{"formula": "MgCd2Hg2Te5", "sg": "I-4m2", "xc": "r2SCAN", "calculated energy gap [eV]": 0.64}
{"formula": "HgMg3S3Te", "sg": "R3m, no. 160", "xc": "r2SCAN", "effective mass of electrons [m₀]": 0.17}
{"formula": "ordered W0.75Mo0.25", "sg": "P4/mmm, no. 123", "xc": "HSE06", "remark": "doubtful: it includes the strain energy of another functional's geometry", "formation energy from the elements [eV atom⁻¹]": 0.00}
{"formula": "Ga2AlN2P", "sg": "P3m1, no. 156", "xc": "MS-PBEl", "near-Fermi-level density of states (DOS, window half-width ≈ 0.4 eV) [states/eV per atom]": 0.056}
{"formula": "YCu4Ag", "sg": "F-43m, no. 216", "xc": "PBEsol", "frequency of the lowest Γ-point optical mode (negative values denote imaginary frequencies) [cm^-1]": 111.0, "electron-phonon coupling parameter": 0.286, "mean free path l_e of conduction electrons at 300 K [nm]": 7.459}
{"formula": "BaMgAsBr", "sg": "P4/nmm, no. 129", "xc": "PBEsol", "calculated lowest direct band-gap energy E_dir [eV]": 1.303}
{"formula": "tetradymite (Bi2Te2S)", "sg": "R-3m", "case": "-3% uniaxial strain along [11-20]", "xc": "DD-r2SCANH+SOC", "calculated lowest direct band-gap energy E_dir [eV]": 0.197, "measured": "unstrained Bi2Te2S (R-3m): band gap = 0.22 eV (polycrystal, from the Seebeck coefficient against temperature)"}
{"formula": "SrPd2Pt2Ag", "sg": "Imm2, no. 44", "xc": "PBEsol", "calculated energy gap [eV]": 0.00}
{"formula": "Cu2SiS3", "sg": "Cmc21, no. 36", "xc": "HSE06", "calculated lowest direct band-gap energy E_dir [eV]": 2.735, "measured": "Cu2SiS3 (Cc): band gap = 2.56 eV (powder)"}
{"formula": "AgZn2InO4", "sg": "I-42m, no. 121", "case": "-3% uniaxial strain along [110]", "xc": "r2SCAN+D4+SOC", "V/N [Å³/atom]": 13.5}
{"formula": "SrRu2Ge2", "sg": "I4/mmm, no. 139", "xc": "SevenNet-0 (machine-learned potential)", "V/N [Å³/atom]": 19.8}
{"formula": "Fr2AgYBr2Cl4", "sg": "I4/mmm", "xc": "TM", "V/N [Å³/atom]": 31.9}